Q: What does DFT (PBE) give for TiPbLiH6 in F-43m ((001) biaxial strain, ε = -1%)?
A: The calculated electronic band gap is 0.00 eV.

Task: estimate the r2SCAN+D4 result for In3Au in P6_3/mmc.
Answer: calculated electronic band gap 0.00 eV

Task: estimate the RPBE result for YGaN2 in P3m1 (at 3 GPa).
Answer: calculated electronic band gap 0.91 eV

Q: What does DFT-LDA give for MnP-type FeAs in Pnma?
A: The calculated electronic band gap is 0.00 eV.
As measured, it has a band gap of 0 eV (metallic, no gap).

Task: estimate the DFT-LDA result for WN in P6_3mc ((0001) biaxial strain, ε = -2.4%).
Answer: calculated electronic band gap 0.00 eV

Q: What does HSE06 hybrid DFT give for MoTiNa2O6 in R3?
A: The calculated electronic band gap is 3.25 eV.

Q: What does DFT (PBE) give for ZnHgS2 in R3m ((11-20) biaxial strain, ε = -0.8%)?
A: The calculated electronic band gap is 0.32 eV.

Task: estimate the LDA (VWN) result for Bi7Sb in R3m.
Answer: calculated electronic band gap 0.00 eV

Q: What does DFT (PBE) give for PdCoSi2 in P2_1 ((001) biaxial strain, ε = -0.5%)?
A: The calculated electronic band gap is 0.00 eV.

Q: What does HSE06 hybrid DFT give for Ag2Ga2SSe3 in P3m1 (on the lattice of In2Ga2SSe3)?
A: The calculated electronic band gap is 0.00 eV.

Task: estimate the GFN1-xTB (tight binding) result for Ge2Si in I-4m2.
Answer: calculated electronic band gap 0.30 eV

Task: estimate the PBE0@PBE result for BaSiO3 in Amm2.
Answer: calculated electronic band gap 5.69 eV

Q: What does HSE03 give for Ti2ZrPb3O9 in Pmm2?
A: The calculated electronic band gap is 3.11 eV.

Task: estimate the HSE06@PBE result for AlBN2 in Pm ((001) biaxial strain, ε = +1.2%).
Answer: calculated electronic band gap 2.80 eV

Q: What does HSE06@PBE give for InNaCl4 in R-3m (external pressure of 1.5 GPa)?
A: The calculated electronic band gap is 3.10 eV.

Q: What does r2SCAN meta-GGA give for Zn4Mg3S3Se4 in Imm2?
A: The calculated electronic band gap is 2.51 eV.

Q: What does r2SCAN+rVV10 give for BiLi2SbS4 in Pmma (external pressure of 1 GPa)?
A: The calculated electronic band gap is 0.00 eV.

Task: estimate the HSE06@PBE result for Ga2InP3 in P3m1 (uniaxial strain ∥ [0001]: -3%).
Answer: calculated electronic band gap 1.68 eV

Q: What does HSE06@PBE give for CaLiP in P-62m ((0001) biaxial strain, ε = +1%)?
A: The calculated electronic band gap is 2.34 eV.

Task: estimate the DFT-LDA result for Bi2Na2S3Se in Imm2 (uniaxial strain ∥ [001]: +1.6%) (remark: doubtful: the k-points may have missed a band edge, or a crossing of bands).
Answer: calculated electronic band gap 0.48 eV

Task: estimate the SCAN result for Ni3Pt in Cmmm (under +4.5% shear between [010] and [100]).
Answer: calculated electronic band gap 0.00 eV

Task: estimate the WC result for SnGaCu6 in Pmm2 ((001) biaxial strain, ε = -1.6%).
Answer: calculated electronic band gap 0.00 eV

Q: What does DFT (PBE) give for Hf2P in P-62m ((0001) biaxial strain, ε = -1.5%)?
A: The calculated electronic band gap is 0.00 eV.

Q: What does DFT (PBE) give for Ge2Sn3Si3 in R3m?
A: The calculated electronic band gap is 0.00 eV.